In experiments on unstrained YNbO4 (monoclinic fergusonite, C2/c), the band gap is 4.55 eV (powder, UV-vis diffuse reflectance). At the HSE06@PBE level, yttrium orthoniobate (YNbO4) [No. 4] (-2.4% biaxial strain parallel to (100), zero out-of-plane strain) shows a calculated band gap of 4.42 eV.